DFT results

D022 Ni3V [I4/mmm, tetragonal] / r2SCAN+rVV10 / cell volume per atom 10.8 Å³ per atom [observed: volume = 11.31 Å³/atom (diffraction)]